At the ωB97X-D3(BJ) level, gaseous As(SiH3)3⁺ (doublet, cation of: tris(silyl)arsine) shows a As-Si distance (center to ligand) of 2.357 Å, a smallest Si-As-Si angle of 118 degrees and a largest Si-As-Si angle of 119 degrees.
At the r²SCAN on r²SCAN+rVV10 geometries level, a slab model of the orthorhombic Pca21 ZrO2 (001) surface (free-standing, 6 cation layers) (polar axis c, 1×2 cell, with 2 × (OH⁻ added on the positive face and H⁺ added on the negative face), doped with 1 Ge for Zr per 53 Å² cell, dopants in the middle layers) (remark: not checked against measurements) shows a solution energy (taking up rutile GeO2 and giving off monoclinic ZrO2) of 0.709 eV per Ge.
At the B2GP-PLYP-D3(BJ)//ωB97X-D3(BJ) level, the appearance of O⁺ from gaseous SO2 under electron impact (co-products: SO + 2 e⁻) (remark: not checked against measurements) shows a thermochemical threshold energy at 0 K of 19.02 eV.
Experimentally, NiAl (CsCl structure (B2), Pm-3m) has a work function of 4.81 eV ((110) face, photoemission low-energy cutoff). According to LDA on rescaled PBEsol geometries, the cubic intermetallic NiAl (501) surface in Pm-3m (Al-terminated (100) vicinal, no reconstruction, 2nd-lowest-energy step termination at mid-range μ in PBEsol, lowest CN = 6 (Al), Al step excess of +0.5 atoms per period over bulk and terrace contributions) (remark: not checked against measurements) has a work function of 4.22 eV.
At the r²SCAN level, the Σ21 (4-21)[11-2] symmetric tilt grain boundary in rock-salt TaC (remark: not checked against measurements) shows a work of separation of 3.36 J/m².
At the r²SCAN level, an O atom (bonded to 4 In; 2.82 Å from the defect) at interstitial H (charge -1; as a hydroxyl; nearest metals In at 2.6 Å, In at 2.7 Å, In at 2.8 Å, In at 2.9 Å and In at 2.9 Å) in amorphous form of In2O3 (remark: not checked against measurements; a learned potential made the glass; it may ionize in a larger cell; metals trap two of the electrons, and in HSE06 such forms are almost never as stable as charge +1; includes a lasting rearrangement of the glass; without the cell's charged background, about 0.2 eV higher per unit of positive charge; with the core hole its sign may differ) shows an initial-state O 1s binding-energy shift (relative to its element's mean in the defect-free film) of 0.01 eV and an initial-state O 1s binding-energy shift (relative to the same atom without the defect) of 0.15 eV.
At the scalar-relativistic r²SCAN level, an isolated pair of neutral N and Rh atoms (lowest electronic state found, the interaction energy over the bare nuclei's repulsion) (remark: not checked against measurements) shows a screening function (0.45 Å apart) of 0.0858, a screening function (0.5 Å apart) of 0.0709, a screening function (0.6 Å apart) of 0.0470, a screening function (0.7 Å apart) of 0.0296, a screening function (0.8 Å apart) of 0.0183 and a screening function (0.9 Å apart) of 0.0110.
At the ωB97M-V//ωB97X-D3(BJ) level, the gas-phase dissociation Hf(EtCp)(NMe2)2⁺ (rearranged) → Hf(EtCp)(NMe2) + NMe2⁺ (remark: not checked against measurements; spin-contaminated; a ground state's spin is unsure; the ion is taken intact, though it has a lower isomer) shows a dissociation energy at 0 K of 7.86 eV.
According to B2GP-PLYP-D3(BJ)//ωB97X-D3(BJ), the gas-phase dissociative ionization e⁻ + MoCp2(NH2) → MoCp2⁺ + NH2 + 2 e⁻ (remark: not checked against measurements) has a thermochemical threshold energy at 0 K of 8.36 eV.
According to rev-vdW-DF2//r²SCAN+rVV10, CoCp(CO)2 adsorbed on β-Si3N4(0001) with 6.0 OH and 6.0 NH per nm² (coverage 0.67 per nm², intact) (remark: not checked against measurements; the surface is metastable, as it has a lower form) has an adsorption energy (negative if bound) of -0.52 eV.
At the r²SCAN+rVV10//rev-vdW-DF2 level, H adatom on Ir(211) already carrying 3.7 O atoms/nm² (A = 1.09 nm²) (remark: the same calculation in rev-vdW-DF2 missed its lab check on clean surfaces) shows a formation energy (against H2(g)) of -0.56 eV and a change in adsorption energy from the clean surface (positive if weaker) of 0.36 eV.
At the r²SCAN+rVV10 level, CO adsorbed on bare amorphous InGaZnO4 (coverage 0.86 per nm², intact) (remark: one small patch, and a learned potential made the glass; a bond of the surface opens) shows a deformation energy of the surface of 2.51 eV, a deformation energy of the adsorbate of 0.26 eV, an interaction energy of the deformed adsorbate and surface of -3.90 eV, a nonlocal dispersion term of the adsorption energy of -0.09 eV, a zero-point energy change on adsorption of 0.11 eV and a highest harmonic wavenumber of the adsorbate of 1760 cm-1.
At the CCSD(T)//ωB97X-D3(BJ) level, the gas-phase dissociative electron attachment e⁻ + TiCpMe → TiMe + Cp⁻ (remark: not checked against measurements) shows a thermochemical threshold energy at 0 K of 2.84 eV.
At the LDA on r²SCAN+rVV10 geometries level, the 180° wall between polar domains on the (10-10) plane of wurtzite Zn0.750Be0.250O (inversion boundary IDB* with zigzag structure, one sample of random alloy disorder on 216 sites) (remark: not checked against measurements) shows a wall energy of 192 mJ/m² and a mean barrier for the wall to move one step, held flat of 311 mJ/m².
According to HSE06 on r²SCAN+rVV10 geometries, scandium-doped ZrO2 in the polar Pca2_1 phase, Sc on 6.25% of cation sites with compensating V_O on 1.56% of O sites (Zr30Sc2O63 SQS supercell, one configuration, matched to the polar phase's (001) plane at 0% biaxial strain, own lowest-energy orientation) (remark: not checked against measurements) has a highest filled level relative to the polar Pca21 film's (aligned at the anions) of 0.00 eV and a lowest empty level relative to the polar Pca21 film's (aligned at the anions) of 0.00 eV.
At the r²SCAN+rVV10 level, Sb on Sn's site beside a vacancy of S in free-standing monolayer 1T-SnS2 (remark: not checked against measurements) shows a formation energy when neutral (from solid Sb, α-Sn and α-S) of 2.58 eV.
According to HSE06 (partly with r²SCAN force constants) + T-matrix and Boltzmann transport, substitutional Zr in diamond (C) (charge state 0, 1×10²⁰ defects per cm³) (remark: the same calculation in r2SCAN missed its lab check; from a small supercell, whose images affect the defect strongly) has a mean phonon-defect scattering rate from the mass change alone (4 THz) of 2.7 ns⁻¹, a mean phonon-defect scattering rate from the mass change alone (6 THz) of 29 ns⁻¹, a mean phonon-defect scattering rate from the mass change alone (8 THz) of 410 ns⁻¹, a mean phonon-defect scattering rate from the mass change alone (12 THz) of 160 ns⁻¹, a mean phonon-defect scattering rate from the mass change alone (16 THz) of 68 ns⁻¹ and a mean phonon-defect scattering rate from the mass change alone (24 THz) of 75 ns⁻¹.
At the rev-vdW-DF2//r²SCAN+rVV10 level, bis(ethylcyclopentadienyl)ruthenium adsorbed on a full inhibitor layer of butylphosphonic acid (bound by BuPO3H2 + OH* → PC4H10O3* + H2O; 3.4 per nm²) on amorphous SiO2 with 4.1 OH per 100 Å² of surface (supercell area of 1.45 nm²) (remark: not checked against measurements; one patch of a glass that a learned potential made; the slab has a lower form) shows a molecular adsorption energy (negative if bound) of -0.82 eV.
At the r²SCAN level, an In atom (bonded to 6 O; 3.93 Å from the defect) at an O vacancy (charge +2; the missing O was bonded to 4 In; nearest metals In at 2.3 Å, In at 2.3 Å, In at 2.5 Å, In at 2.6 Å and Ga at 3.7 Å) in amorphous In-Ga-Zn oxide (In:Ga:Zn = 4:1:1) (remark: such values missed their lab check, which had only other elements; a learned potential made the glass) shows a quadrupole coupling C_Q of ¹¹⁵In of 291 MHz and a field-gradient asymmetry η of 0.48.
According to RPBE, the Si vacancy on Si-terminated FeB-type HfSi(110) (top atoms shifted to the lowest form found in the cut's own cell) (remark: the same calculation in r2SCAN missed its lab check on pure metals' adatoms; uses lower magnetic states in which it wasn't relaxed) has a migration barrier (along [001]) of 1.32 eV, an activation energy of diffusion, formation plus migration (along [001], stoichiometric crystal at 300 °C) of 1.68 eV, a migration barrier (across [001]) of 2.90 eV and an activation energy of diffusion, formation plus migration (across [001], stoichiometric crystal at 300 °C) of 3.26 eV.
At the r²SCAN level, cubic Al in Fm-3m (relaxed [111] tensile loading at a fixed hydrostatic pressure of 8 GPa, with the pressurized crystal as the stress and strain reference) shows a volume change (at 1% tensile strain) of 0.5 %, a volume change (at 2.5% tensile strain) of 1.2 %, a volume change (at 5% tensile strain) of 2.6 %, a volume change (at 7.5% tensile strain) of 4.1 %, a volume change (at 10% tensile strain) of 5.8 % and a volume change (at 12.5% tensile strain) of 7.4 %.
At the LAK on r²SCAN geometries level, an O atom (bonded to 4 Zn; 3.37 Å from the defect) at interstitial H (charge -1; as H on metal; nearest metals Zn at 1.6 Å, Zn at 1.9 Å, Zn at 2.6 Å, Zn at 2.8 Å and Zn at 2.9 Å) in a-In–Ga–Zn–O with cation ratio In:Ga:Zn = 1:1:4 (remark: such values missed their lab check; a learned potential made the glass; usually not the lowest form at this charge; includes a lasting rearrangement of the glass) shows a quadrupole coupling C_Q of ¹⁷O of 2.86 MHz.
At the LAK on r²SCAN geometries level, an O atom (bonded to 2 In, 1 Ga and 1 Zn; 3.36 Å from the defect) at interstitial H (charge +1; as a hydroxyl; nearest metals Zn at 2.5 Å, Zn at 2.7 Å, Zn at 2.8 Å, In at 2.9 Å and Ga at 3.6 Å) in a-In–Ga–Zn–O with cation ratio In:Ga:Zn = 4:2:3 (remark: such values missed their lab check; a learned potential made the glass) shows a quadrupole coupling C_Q of ¹⁷O of 1.37 MHz.
At the r²SCAN-D4//ωB97X-D3(BJ) level, the gas-phase oxidative addition Ni(CO)3 + HCl → NiHCl(CO)3 (remark: the same calculation in ωB97M-V missed its lab check on transition metals' reaction enthalpies) shows a reaction enthalpy at 298 K of 19.7 kJ/mol.
According to r²SCAN with semicore states, an O atom (bonded to 1 In and 2 Ga at 1.87 to 2.18 Å) in a-In–Ga–Zn–O with cation ratio In:Ga:Zn = 1:4:1 (no defects, quench #1) (remark: such values missed their lab check; a learned potential made the glass) has a quadrupole coupling C_Q of ¹⁷O of 5.91 MHz.
According to scalar-relativistic MP2, an isolated neutral Be–W atom pair (lowest-energy state found, with respect to the isolated atoms) (remark: not checked against measurements; lacks spin-orbit coupling, which matters here) has an interaction energy (0.7 Å apart) of 157.2 eV, an interaction energy (0.8 Å apart) of 94.97 eV, an interaction energy (0.9 Å apart) of 57.86 eV, an interaction energy (1 Å apart) of 35.76 eV, an interaction energy (1.1 Å apart) of 22.74 eV and an interaction energy (1.2 Å apart) of 15.10 eV.
According to harmonic transition-state theory on rev-vdW-DF2, Si3H8(a) + F(a) → SiH3SiH2SiH2(a) + HF(a) on tetragonal WSi2(112) (Si-terminated) (remark: this method missed its lab check on barriers) has a log10 of the forward rate constant in s⁻¹ (200 °C, per site at unit coverages) of -7.6, a log10 of the forward rate constant in s⁻¹ (300 °C, per site at unit coverages) of -4.3, a log10 of the forward rate constant in s⁻¹ (400 °C, per site at unit coverages) of -1.9 and a log10 of the backward rate constant in s⁻¹ (300 °C, per site at unit coverages) of 2.8.
At the PW6B95-D3(BJ)//ωB97X-D3(BJ) level, the gas-phase abstraction Ru(acac)2(CO)2 + H → Ru(CH3C(O)CHC(CH2)O)(acac)(CO)2 + H2 (acac: acetylacetonate) (remark: the same calculation in ωB97M-V missed its lab check on transition metals' reaction enthalpies) shows a reaction enthalpy at 298 K of -42.9 kJ/mol.
According to LAK on r²SCAN geometries, a Ga atom (with a share of the trapped electrons; neighbours O at 1.86, 1.88 and 1.95 Å; nearest metal Zn at 2.34 Å; 2.62 Å from the defect) at interstitial H (charge -1; as a hydroxyl; nearest metals Zn at 2.3 Å, Zn at 2.4 Å, Ga at 2.5 Å, Ga at 2.6 Å and In at 2.6 Å) in a-In–Ga–Zn–O with cation ratio In:Ga:Zn = 3:1:1 (remark: such values missed their lab check; a learned potential made the glass; it may ionize in a larger cell; metals trap two of the electrons, and in HSE06 such forms are almost never as stable as charge +1) has a quadrupole coupling C_Q of ⁷¹Ga of -27.3 MHz and a field-gradient asymmetry η of 0.75.
At the r²SCAN on r²SCAN+rVV10 geometries level, a slab model of the orthorhombic Pca21 Hf0.5Zr0.5O2 (110) surface (free-standing, 8 cation layers) (2 H2O adsorbed for every 37 Å² of each face, alternately stacked Hf and Zr planes, polar direction parallel to c) (remark: not checked against measurements; sensitive to the arrangement of H) shows a magnitude of the difference between its faces' vacuum levels of 0.13 eV.
At the r²SCAN-D4//ωB97X-D3(BJ) level, the gas-phase ion-pair formation e⁻ + Ru(O2CH)2 → Ru(O2CH)⁺ + O2CH⁻ + e⁻ (remark: not checked against measurements) shows a thermochemical threshold energy at 0 K of 8.95 eV.
According to LC-ωPBE-D3(BJ)/SMD//B3LYP-D4, Ge–O bond cleavage in Ge(OH)3-OGeH3 (a cluster model of GeO2) by H2O2 in aqueous solution with the reagent's O–O bond left intact (associative pathway, 3 additional explicit waters, etchant concentration 1 mol/L) (remark: this method missed its lab check; in ωB97M-V/SMD it lies below a neighboring minimum, so is no barrier from that side) has a Gibbs energy of the third transition state relative to the separated reactants (H transfer, 25 °C) of 56.1 kJ/mol.